First-principles data

According to LDA, Au2Sn3Pb in Pn-3m (remark: doubtful) has a density of states within about 0.4 eV of the Fermi level of 0.583 states/eV per atom. At the r²SCAN level, Sc₄AgGa₂In in #166 (at 8 gigapascals) shows a lattice constant a of 4.703 Å, a lattice constant c of 23.15 Å, a density of 6.087 g/cm³, a mean distance to the nearest neighbour of 2.831 Å, a shortest distance from Sc to its first shell of neighbours of 2.812 Å and a longest distance from Sc to its first shell of neighbours of 3.405 Å. According to BEEF-vdW, Zr₂WNb₂C₅ in #166 has a density of states within about 0.4 eV of the Fermi level of 0.316 states/eV per atom. At the r²SCAN level, lithium hexafluorohafnate in #162 (at 3 gigapascals) shows a volume of 10 Å³/atom. Experimentally, Li2HfF6 (P-31m) at ambient pressure has a volume of 11.06 Å³/atom (293 K, diffraction). At the v2-sregTM level, OsSnPb in #46 shows a density of states within about 0.2 eV of the Fermi level of 0.868 states/eV per atom. At the r²SCAN level, Hf₆NiPt in #200 shows a formation energy of -0.3 eV/atom. According to HSE12s, Ti₄PbSiC₂ in #187 has a bulk modulus of 164 GPa. At the PET-MAD-S 1.6 (machine-learned potential) level, Cu₂HgSnTe₄ in #82 (remark: without LO-TO splitting) shows a highest zone-center phonon of 174 cm-1. At the HSE12 level, CSe2 in P42/mnm shows an electron effective mass of 1.21 m_e. According to r²SCAN, Ag₂ZnSiSe₂Te₂ in #5 (under uniaxial strain of -1% in the [100] direction) has an electron effective mass of 0.11 m_e. At the PBEsol level, Cu₄Cd₂HfSnS₈ in #38 (under uniaxial strain of +0.8% in the [100] direction) shows an energy relative to the unstrained cell of 0.245 meV/atom and a uniaxial stress, positive in tension of 0.559 GPa. According to SCAN, TiGa₃ in #221 has a density of states within about 0.2 eV of the Fermi level of 0.526 states/eV per atom and a mean Fermi velocity of 5.923 10⁵ m/s.